Simulation summary

formula  symmetry  system  theory  remark  result  experimental value
Ge2SeTe  Cm  +1% biaxial strain in the (010) plane  DFT (r2SCAN)  -  a 7.733 Å; b-axis length 4.045 Å; lattice constant c 7.059 Å; ρ_calc 5.569 g/cc; average nearest-neighbour interatomic distance 2.671 Å; min. Se–1NN distance 2.621 Å  -
indium monosulfide  -  freestanding sheet  PBE+D3(BJ)+SOC  -  m_e* 0.25 m0  -
NaBiS2  R-3m  at 1.5 GPa  GW (G0W0@PBE)  -  computed band-gap energy 2.15 eV  NaBiS2 (alloy, Fm-3m): band gap 1.4 eV (nanostructure, optical absorption)
monoclinic Hf1 Pt1 S4  #10  -  PBE+D3(BJ)  -  a 5.636 Å; b-axis length 3.594 Å; lattice constant c 5.882 Å; ρ_calc 7.000 g/cc; average nearest-neighbour interatomic distance 2.445 Å; β angle of the conventional unit cell 92.21 deg  -
Br1 Cd1 I1  -  freestanding sheet  WC  doubtful  EA 3.74 eV  -
monoclinic O5 Ta1 V1  #11  +1.5% biaxial strain in the (010) plane  DFT (PBEsol)  -  computed E_g^dir 1.748 eV  -
wurtzite tin carbide  -  -  DFT (PBEsol)  -  ρ_calc 6.823 g/cc; average nearest-neighbour interatomic distance 2.176 Å; a 3.554 Å; lattice constant c 5.818 Å; average of the 4 shortest interatomic distances from the Sn site 2.178 Å  -
ZrGeO4  I-4m2  at 2 GPa  DFT (r2SCAN)  -  m_e* 0.61 m0  -
orthorhombic Bi1 Cu2 Sn1  #59  -  PET-OMat-S (machine-learned potential)  without LO-TO splitting  highest-frequency Γ mode without LO–TO splitting 203 cm^-1  -
rhombohedral gallium bismuthide  #166  -  DFT (PBE)  -  mean density of states in a window of roughly ±0.2 eV centred on E_F 0.569 states/eV per atom  -
Ru2Ge3  I4/mmm  -  DFT (PBE)  -  atomic volume 14.9 Å3/atom  Ru2Ge3 (Pbcn): volume 14.68 Å³/atom (diffraction)
cubic tin monosulfide  #225  on the lattice of PbS  MACE-MPA-0 (machine-learned potential)  -  v_L (polycrystal) 3.824 km/s; speed of sound (shear waves, polycrystal) 2.154 km/s; Debye temperature Θ_D from the average sound velocity 237.1 K  unstrained SnS (Pnma): longitudinal speed of sound 3715 m/s (ultrasonic pulse echo), transverse speed of sound 1701 m/s (ultrasonic pulse echo); unstrained SnS (phase not stated): Debye temperature 270 K (80 K)
orthorhombic Cs2 Hg1 S2  #55  -  PBE+D3(BJ)  -  computed band-gap energy 2.33 eV  -
trigonal Bi1 Lu1 O3  #156  -  PBE+D3  -  elastic constant C13 99.19 GPa; elastic constant C33 152.0 GPa; elastic constant C44 57.86 GPa; ν_VRH 0.407; v_L (polycrystal) 4.054 km/s; speed of sound (shear waves, polycrystal) 1.606 km/s  -
PbCdS2  R-3m  -  PET-OMAD-S (machine-learned potential)  -  formation energy per atom -0.54 eV/atom  -
trigonal F5 Ni1 O1 V1  #145  -  PBE+U  -  maximum spin magnetic moment on a single atom 1.840 Bohr magnetons  -